Compound, Space group, System, Method, Mean atomic volume [Å³ per atom], lab value
LuTaO4, "P-4m2, No. 115", 4.5 GPa, PET-OMAD-S (machine-learned potential), 11, LuTaO4 (P2/c) at ambient pressure: volume 11.92 Å³/atom (diffraction)
Sr3GdMn4O12, Pm, -, PBE+U, 12, -
ZrTiO4, "Pmn21, No. 31", -, r2SCAN, 19, -
In5AlP6, P-4m2, at 1.5 GPa, SCAN, 24, -
Hf2TiTaO8, P2/m, -, PBE, 12, -
polar orthorhombic ZrO2, -, under biaxial strain of +1% in the (001) plane, rigid-ion Morse (force field), 12, unstrained ZrO2 (Pca21): volume 11.28 Å³/atom (diffraction)
Zn3SeTe2, "P3m1, No. 156", -, PBEsol, 26, -
In6Ga2Te7S, "Amm2, No. 38", uniaxial strain ∥ [100]: -1%, PET-OMat-S (machine-learned potential), 32, -
Ba2ZrTiO6, Fm-3m, at 5 GPa, rigid-ion Morse (force field), 13, -
Ga5AlP6, "P3m1, No. 156", -, GFN1-xTB (tight binding), 22, -
BiAlO3, "C2/m, No. 12", -, PBE, 13, -
Cs6AuCuO2, "P-6m2, No. 187", -, PBEsol, 36, -
MnSiCO, "Cm, No. 8", under biaxial strain of +0.75% in the (001) plane, PBE, 11, -
Sr3ZrHf2O9, "P4/mmm, No. 123", -, PBEsol, 14, -
Zr3Al3C5, P63/mmc, +2% uniaxial strain along [0001], SevenNet-l3i5 (machine-learned potential), 12, -
Li2TaSbN4, "C2/m, No. 12", -, PBE, 11, -